DFT results

When fcc Nb is calculated with PBE, the DOS within ~0.2 eV of EF is 1.516 states/eV per atom and the avg. Fermi velocity vF is 4.925 10⁵ m/s.
When GaIn6P7 [R3m] (-1.6% biaxial strain in the (0001) plane) is calculated with PET-OMat-S (machine-learned potential), the volume per atom is 25.1 Å³ per atom.
When α-PbSnF4 [P4/nmm] is calculated with rev-vdW-DF2, the volume per atom is 16.2 Å³ per atom.
We ran PET-MAD-S 1.6 (machine-learned potential) on hexagonal Ru3AgS3 [P6_3/m] and found that its C44 is 6.89 GPa and its VRH Poisson's ratio is 0.361.
We ran PBE on monoclinic TiZr3O8 [P2/m] (on the lattice of TiRu3O8) and found that its calculated bandgap energy is 2.90 eV.
We ran r2SCAN on tetragonal NiRu [P4/mmm] and found that its volume per atom is 12.1 Å³ per atom.
We ran PBEsol on trigonal WMoN2 [P3m1] (P3m1 order with 12% unlike pairs) and found that its volume per atom is 9.9 Å³ per atom.
When CaMg2Bi2 [P-3m1] is calculated with HSE06@PBE, the calculated lowest direct bandgap is 1.135 eV.
When 1T-PtSe2 (at 0.5 GPa) is calculated with LDA (remark: without LO-TO splitting), the highest Γ-point phonon frequency is 220 cm⁻¹.
We ran r2SCAN on orthorhombic BaCaTi2O6 [Pmm2] (+1.5% uniaxial strain along [010]) and found that its largest O–ligand distance in the first coordination shell is 2.047 Å and its average lateral strain is -0.581 %.
When tetragonal Ni6MgAlC2 [P4/mmm] (+1.5% biaxial strain in the (001) plane) is calculated with PBE, the lattice strain perpendicular to the (001) planes is -0.962 %.
We ran MACE-MPA-0 (machine-learned potential) on trigonal InGaP2 [P3m1] (+1.6% biaxial strain in the (0001) plane) and found that its minimum optical phonon frequency ω_min at the Γ point (imaginary modes negative) is 69.25 cm⁻¹.
When trigonal TiSnS4 [P3m1] (at 1.5 GPa) is calculated with PBE+rVV10L (remark: doubtful: the gap is so narrow that the bands may be inverted), the harmonic average of the effective mass of holes over crystal directions is 0.630 m₀.
Experiment gives PdSi (Pnma) a volume of 14.65 Å³/atom (diffraction). We ran LDA on cubic PdSi [P2_13] and found that its volume per atom is 13.8 Å³ per atom.
We ran revPBE on rhombohedral Mn2AlNbS6 [R3] (remark: doubtful: it includes the strain energy of another functional's geometry) and found that its formation energy from the elements is -0.71 eV atom⁻¹.
As measured, AlAs (F-43m) has a band gap of 2.23 eV. When AlAs is calculated with LDA, the calculated bandgap energy is 1.31 eV.